Crystal  Symmetry  observed  Method  Remark  Result
Ag3InS4Ti  P-43m  -  r2SCAN+rVV10  -  electron density of states mass 2.5 m_e; effective density of conduction states at 300 K 1e+20 per cm³; distance to the next conduction band 0.42 eV; hole mass 0.81 m_e; hole density of states mass 2.1 m_e; effective density of valence states at 300 K 7.6e+19 per cm³
ScMnGa2  Cmcm  -  r²SCAN  -  magnetisation 0.55 T; spin polarisation at Fermi level -36 %
Ga5Mg5Sn  P-6m2  -  r²SCAN  -  volume 20.2 Å³ per atom
AsCsMgO4  R-3  -  r²SCAN  -  distance to the next valence band 0.00 eV
AlCu2GaS4  I-4  -  r2SCAN + SOC  -  valence spin splitting 0.00 meV; conduction spin splitting 0.00 meV
In2S4Te  I4/m  -  HSE06  -  computed least direct gap 2.71 eV; computed band gap with spin-orbit coupling 2.42 eV; computed least direct gap with spin-orbit coupling 2.73 eV
CuO14P4Sc2  P21/c  -  r2SCAN+U  -  quadrupole coupling size (Sc) 11.3 MHz; highest NQR line (Sc) 2.36 MHz
MgNb3O12Sr4  Im-3m  -  r²SCAN  metallic, and in good metals electrons carry most of the heat  bulk over shear modulus 1.76; longitudinal sound speed 7.28 km/s; transverse sound speed 4.14 km/s; mean sound speed 4.60 km/s; Debye temperature 584 K; minimum lattice thermal conductivity 1.6 W/(m K)
TaTe8V3  P-6m2  -  r2SCAN+rVV10  -  nearest neighbours (V–Te) 2.71 Å; nearest neighbours (Ta–Te) 2.79 Å
BiNNd2  P4/nmm  -  r2SCAN+rVV10  -  permittivity at 633 nm (ε1) 12; permittivity at 633 nm (ε2) 8.8
Cl8H2NaRe  P-1  -  r2SCAN+rVV10  -  computed band gap 0.16 eV
Ba2SnTeS5  Cmc21  -  r2SCAN+rVV10  -  mean Bader basin volume (Ba) 26.8 Å³; mean Bader basin volume (Sn) 19.8 Å³; mean Bader basin volume (Te) 26.5 Å³; mean Bader basin volume (S) 30.2 Å³
As3BiY4  P63/mmc  -  r2SCAN+rVV10  -  mean Bader charge (Y) 1.78 e; mean Bader charge (Bi) -1.53 e; mean Bader charge (As) -1.86 e
CaGa2Mg5  Immm  -  r²SCAN  -  volume 23.0 Å³ per atom
Hf3Mn2Pt  P4/mmm  -  r²SCAN  -  wavelength (dip in reflectance) 500 nm; reflectance (dip in reflectance) 51 %
As3MgPt4Sr2  P-4m2  -  r²SCAN  -  volume 20.0 Å³ per atom
H7KMg2Na2  I4/mmm  -  r2SCAN+rVV10 shifted to the HSE06 gap  -  refractive index at long wavelengths 1.75; electronic permittivity 3.05; refractive index at 589 nm 1.79; birefringence at long wavelengths 0.009; birefringence at 589 nm 0.010; Abbe number 23
HfTiFe  Imma  -  r²SCAN  -  reflectance (450 nm) 55 %; reflectance (550 nm) 60 %; reflectance (633 nm) 59 %; reflectance (650 nm) 59 %
AlMo14W  P4/mmm  -  r²SCAN  -  reflectance (450 nm) 58 %; reflectance (550 nm) 57 %; reflectance (633 nm) 63 %; reflectance (650 nm) 64 %
Al7Au3Sc  R-3c  -  r²SCAN  -  mean Bader charge (Sc) 1.60 e; mean Bader charge (Au) -3.84 e; mean Bader charge (Al) 1.42 e
Ba2BiInSb  P21/m  -  HSE06  -  computed band gap with spin-orbit coupling 0.00 eV
γ-germanium nitride  -  shear modulus 141 GPa (γ, spinel, nanoindentation), density 6.57 g/cm³ (γ, spinel), bulk modulus 254 GPa (room-temperature compression curve)  r²SCAN  -  shear modulus 182 GPa; Young's modulus 438 GPa; Poisson ratio 0.20; density 6.56 g/cm³; hydrostatic bulk modulus 247 GPa; universal anisotropy index 0.66
Mn3Pd4Sn  I4/mmm  -  r2SCAN + SOC  -  orbital moments (spins along c, Pd) 0.005 μB; orbital moments (spins along a, Pd) 0.005 μB
BiCaLi  P-62m  -  r2SCAN+rVV10  -  quadrupole coupling size (Ca) 1.83 MHz; highest NQR line (Ca) 0.391 MHz